Simulation summary

1. AgCaAs (P6_3/mmc, No. 194): r2SCAN volume per atom 22.4 Å3/atom; vs measured: AgCaAs (P-62m): volume 21.32 Å³/atom (diffraction)